Simulation summary

* hexagonal FeGe in P6/mmm, -1.5% biaxial strain in the (10-10) plane: GGA-PBEsol atomic volume 13.5 A^3/atom [measured: unstrained FeGe (P213): volume = 12.89 Å³/atom (diffraction)]
* CaLaPd2As2 in P-3m1: GGA-PBEsol atomic volume 21.2 A^3/atom
* Sr5MgS6 in C2/m, +1.2% uniaxial strain along [010]: HSE atomic volume 26.0 A^3/atom
* orthorhombic In3NPAs in Imm2, No. 44: GGA-PBEsol atomic volume 22.5 A^3/atom
* tetragonal ZnGa2SiP4 in I-42m, No. 121: SCAN+rVV10 atomic volume 19.4 A^3/atom
* tetragonal Ca2La4Pd5Pt in I4/mmm, No. 139: PET-OMat-S (machine-learned potential) atomic volume 24.2 A^3/atom
* monoclinic K2Na2SnO4 in C2/m, No. 12: HSE atomic volume 15.9 A^3/atom
* L12 TaCo3 in Pm-3m, No. 221: HISS+SOC atomic volume 11.4 A^3/atom [measured: volume = 12.36 Å³/atom (diffraction)]
* trigonal InGa2Al3Sb6 in P3m1, No. 156: MACE-MPA-0 (machine-learned potential) atomic volume 30.8 A^3/atom
* monoclinic Cu3AsTe2Se2 in C2, No. 5: GGA-PBEsol atomic volume 23.3 A^3/atom
* monoclinic WMoSe4 in Cm, No. 8, under 4 GPa: HSE06+D3 atomic volume 18.7 A^3/atom
* rhombohedral Al5PBi2Sb2 in R3m, No. 160: GAM atomic volume 30.2 A^3/atom
* monoclinic GeTaSi2C3Sn in Cm, No. 8: PET-MAD-S 1.6 (machine-learned potential) atomic volume 15.3 A^3/atom
* monoclinic Hf2TiN2 in C2/m, No. 12: SevenNet-0 (machine-learned potential) atomic volume 13.0 A^3/atom
* Ga2AsSb in P3m1, at 8 GPa: WC atomic volume 23.2 A^3/atom
* Ir2Rh2Cu in Cm, at 5 GPa: HISS atomic volume 13.0 A^3/atom